Calculated properties

PBE+D3(BJ) predicts that Ga4S2SeTe (P3m1) has a formation energy of -0.5 eV per atom.
DFT-PBE gives PtCu3As2 (P-4m2) a density of states within about 0.2 eV of the Fermi level of 0.372 states/eV per atom.
GW (G0W0 from LDA) predicts that tetragonal HfO2 (under biaxial strain of +3% in the (110) plane) has a calculated smallest direct gap of 6.405 eV. Measurements on unstrained HfO2 (monoclinic, P21/c) find a smallest direct gap of 5.61 eV (powder, 300 K, diffuse reflectance).
DFT-r2SCAN predicts that Ir2NiPd3Si3 (Pm) has a formation energy of -0.6 eV per atom.
DFT-PBE predicts that marcasite FeS2 (Pnnm) (under biaxial strain of +1.5% in the (001) plane) has a lattice constant a of 4.502 Å, a lattice constant b of 5.492 Å, a lattice constant c of 3.366 Å, a density of 4.787 g/cm³, a mean distance to the nearest neighbour of 2.251 Å and a shortest distance from S to its first shell of neighbours of 2.251 Å. As measured, FeS2 (marcasite, Pnnm) has a = 4.447, b = 5.429, c = 3.385 Å (single crystal, 160 K, Pnnm setting, single-crystal X-ray diffraction, on the paper's own axes). As measured, unstrained FeS2 (marcasite, Pnnm) has a density of 4.89 g/cm³ (from specific gravity).
DFT-r2SCAN predicts that GeSn (R-3m) (under biaxial strain of +1% in the (0001) plane) has a calculated band gap of 0.0 eV.
DFT-r2SCAN predicts that KLiTe2 (P63/mmc) (remark: without LO-TO splitting) has a highest zone-center phonon of 200 cm⁻¹.
PET-OMat-S (machine-learned potential) gives Li6NI3 (I4/m) a lowest optical phonon at the zone centre (negative if imaginary) of -78.17 cm⁻¹.
DFT-PBE gives AlInN3Sc (P-3m1) a lattice constant a of 3.141 Å, a lattice constant c of 15.44 Å, a density of 5.758 g/cm³ and a mean distance to the nearest neighbour of 2.197 Å.
DFT-PBE gives Ga2InP3 (P3m1) an elastic constant C33 of 146.8 GPa, an elastic constant C44 of 37.38 GPa, a Poisson's ratio (Hill average) of 0.247, a Vickers hardness (empirical estimate) of 6.350 GPa, a longitudinal speed of sound in a polycrystal of 5.431 km/s and a transverse speed of sound in a polycrystal of 3.150 km/s.
DFT (LDA) gives Ge3Sn (P-4m2) (under biaxial strain of -1% in the (100) plane) a volume of 24 Å³ per atom.
optB88-vdW predicts that LaMg2Ni9 (R-3m) (+1% biaxial strain in (0001), no Poisson relaxation) has a density of states within about 0.4 eV of the Fermi level of 1.012 states/eV per atom and a largest spin moment on one atom of 0.238 μB.
PET-MAD-S 1.6 (machine-learned potential) gives Al2AsInP2 (Imm2) a shear modulus (Hill average) of 38.39 GPa and a Young's modulus (Hill average) of 97.48 GPa.
DFT-PBE gives Al4Sb3As (Amm2) (+0.8% biaxial strain in the (001) plane) a lowest optical phonon at the zone centre (negative if imaginary) of 51.84 cm⁻¹.
r²SCAN+rVV10 gives B2NAs (P-6m2) a formation energy of 0.6 eV per atom.
PBE+D3(BJ) predicts that Mo3ReS6Se2 (P-6m2) has a density of states within about 0.4 eV of the Fermi level of 0.244 states/eV per atom, a spin polarisation near the Fermi level of 17.52 % and a largest spin moment on one atom of 0.298 μB.
PET-OMat-S (machine-learned potential) gives a sheet of SSeZr (in-plane strain: +3%, biaxial) (remark: without LO-TO splitting) a highest zone-center phonon of 289 cm⁻¹.
DFT-PBE predicts that HfTa (P4/mmm) has a formation energy of 0.2 eV per atom.
DFT (LDA) predicts that Sb2CO5 (Imm2) (at 3 GPa) has an electron effective mass of 0.54 electron masses.
DFT-PBEsol predicts that L21-AlNi2Ti has a formation energy of -0.6 eV per atom.
DFT-PBE gives AlGa2In2Sb5 (R3m) a formation energy of -0.1 eV per atom.
DFT-r2SCAN gives a sheet of Sb2S3 (-2% uniaxial strain in its plane, at right angles to a shortest lattice vector) an electron effective mass of 0.20 electron masses.
PET-OMat-S (machine-learned potential) predicts that hexagonal Mg2Ni (uniaxial strain ∥ [0001]: -2%) has a volume of 17 Å³ per atom. In the lab, unstrained Mg2Ni (P6222) shows a volume of 17.25 Å³/atom (diffraction).
DFT-PBEsol gives ZrTaNbN3 (Amm2) (+1.5% uniaxial strain along [100]) a lattice constant a of 5.601 Å, a lattice constant b of 3.003 Å, a lattice constant c of 15.61 Å, a density of 10.30 g/cm³, a mean distance to the nearest neighbour of 2.196 Å and a shortest distance from Zr to its first shell of neighbours of 2.250 Å.
DFT-PBE gives Mg3Zn2O5 (R-3m) (+3% uniaxial strain along [0001], other dimensions held) an electron effective mass of 0.29 electron masses.
rev-vdW-DF2 gives BInNP (P-6m2) (in the unit cell of GaBNP) a density of states within about 0.2 eV of the Fermi level of 0.353 states/eV per atom.
MACE-MPA-0 (machine-learned potential) gives Ni2PdPt (Cmmm) a volume of 13 Å³ per atom.
vdW-DF-C09 predicts that N2NbTa (P-6m2) (pressure: 3 GPa) has a volume of 10 Å³ per atom.
DFT-r2SCAN gives Fe3K2O6Rb3 (I-42d) a largest spin moment on one atom of 3.840 μB.
PBE+D3(BJ) gives NaGaSSe (P-6m2) a density of 3.422 g/cm³, a mean distance to the nearest neighbour of 2.567 Å, a lattice constant a of 3.509 Å, a lattice constant c of 18.55 Å and a mean distance from the Na site to its 4 nearest neighbours of 2.990 Å.
DFT-HSE06 predicts that a sheet of Se2Zr has an electron affinity of 4.9 eV.
DFT-PBE gives Ge6PbSn (Pm) (under biaxial strain of -2% in the (100) plane) a longest distance from Pb to its first shell of neighbours of 2.717 Å and a strain normal to the (100) plane of 1.114 %.